DFT results

Q: What does HSE06 give for Mn2ZnO6 (P-31m)?
A: The computed bandgap energy is 0.0 eV.

Q: What does optB88-vdW give for a (100) film of BaZn2Sb2 (about 13 Å thick (on the ordered crystal's own axes), with Cu for the outermost Zn)?
A: The computed bandgap energy is 0.0 eV.

Q: What does r2SCAN give for a (10-11)-oriented surface of PdPt$_2$Sb$_2$ (R-3m) (10.3 Å film)?
A: The computed bandgap energy is 0.0 eV.

Task: estimate the r2SCAN result for a (110)-oriented surface of V$_2$Al$_3$ (P4/m) (8.5 Å film).
Answer: computed bandgap energy 0.0 eV

Task: estimate the HSE06 result for a (100)-oriented surface of Cs$_2$CuAuCl$_6$ (I4/mmm) (14.2 Å film).
Answer: computed bandgap energy 1.7 eV

Task: estimate the HSE06 result for a (10-10)-oriented surface of Ca$_3$AuSn$_3$Ge$_2$ (P-62m) (19.6 Å film).
Answer: computed bandgap energy 0.0 eV

Q: What does HSE06 give for AlIn$_4$P$_3$Sb$_2$ (Imm2)?
A: The computed bandgap energy is 0.4 eV.

Q: What does MGGAC give for PtPdTeSe$_3$ (Pc)?
A: The computed bandgap energy is 0.0 eV.

Q: What does BEEF-vdW give for a (010)-oriented surface of Cu$_2$HgGeS$_3$Te (Cm) (7.9 Å film)?
A: The computed bandgap energy is 1.2 eV.

Q: What does AM05 give for Ag$_3$AsO$_3$ (R3c)?
A: The computed bandgap energy is 1.7 eV.

Task: estimate the HSE06 result for IrRhSn (Pnma).
Answer: computed bandgap energy 0.0 eV

Task: estimate the PBEsol+D3 result for InBPSb (P3m1).
Answer: computed bandgap energy 0.3 eV

Task: estimate the r²SCAN+D3(BJ)-ATM result for ordered In$_{0.6}$Al$_{0.4}$Sb (Imm2).
Answer: computed bandgap energy 0.8 eV

Q: What does GW (G0W0 from PBEsol) give for LiAlSi2O6 (C222)?
A: The computed bandgap energy is 7.9 eV.

Task: estimate the PBEsol+DMFT result for a (100)-oriented surface of CrSnO$_4$ (I-4m2) (3.8 Å film).
Answer: computed bandgap energy 0.0 eV

Q: What does rMS-RPBEl give for a (010)-oriented surface of Lu$_2$Pt (Pnma) (9.2 Å film)?
A: The computed bandgap energy is 0.0 eV.

Task: estimate the HSE06 result for Ru$_2$NiCu (P4/mmm).
Answer: computed bandgap energy 0.0 eV

Q: What does HSE06 give for K$_2$TiBr$_4$I$_2$ (C2/m)?
A: The computed bandgap energy is 2.4 eV.

Q: What does PBEsol+DMFT give for a (110)-oriented surface of TiPtCuAl (F-43m) (4.3 Å film)?
A: The computed bandgap energy is 0.0 eV.

Q: What does r2SCAN give for the (101) surface of Ti5ZnSb2 (I4/mcm) (6.9 Å film)?
A: The computed bandgap energy is 0.0 eV.

Q: What does HSE06 give for a (100) slab of Mg$_4$PdAl (about 10 Å thick, with Cd for the outermost Mg)?
A: The computed bandgap energy is 0.0 eV.

Task: estimate the HSE06 result for a (10-10)-oriented surface of MgYAl$_4$ (P-3m1) (9.5 Å film).
Answer: computed bandgap energy 0.0 eV

Q: What does DD-RSH-CAM give for ilmenite-type CuVO$_3$ (R-3)?
A: The computed bandgap energy is 1.6 eV.

Task: estimate the HSE06 result for a (001) slab of PtNi$_2$ (about 11 Å thick, with Cu for the outermost Ni).
Answer: computed bandgap energy 0.0 eV

Q: What does HSE06 give for Ta2WMo3N4 (P4mm)?
A: The computed bandgap energy is 0.0 eV.

Task: estimate the HISS result for Al$_2$B$_3$P$_4$As (R3m).
Answer: computed bandgap energy 1.5 eV

Task: estimate the HSE06 result for a free-standing 2D crystal of ScGeBiTe$_4$ (R3m) (1 layer).
Answer: computed bandgap energy 1.3 eV

When SnGeS3 (P21/c) is measured, the band gap is 2.23 eV.
Q: What does sX-LDA give for SnGeS$_3$ (P2$_1$/c)?
A: The computed bandgap energy is 1.8 eV.

Q: What does r2SCAN give for YHfCoAs$_2$ (P6$_3$mc) (remark: doubtful: the gap is so narrow that the bands may be crossed or inverted)?
A: The computed bandgap energy is 0.1 eV.

Task: estimate the r²SCAN+rVV10 result for a free-standing 2D crystal of PbB$_2$O$_3$F$_2$ (P31m) (1 layer).
Answer: computed bandgap energy 4.6 eV

Q: What does v2-sregTM give for a (100)-oriented surface of Pd$_3$Au (I4/mmm) (7.9 Å film)?
A: The computed bandgap energy is 0.0 eV.

Q: What does HSE06 give for a (001)-oriented surface of TiV$_3$ (Cmcm) (10.5 Å film)?
A: The computed bandgap energy is 0.0 eV.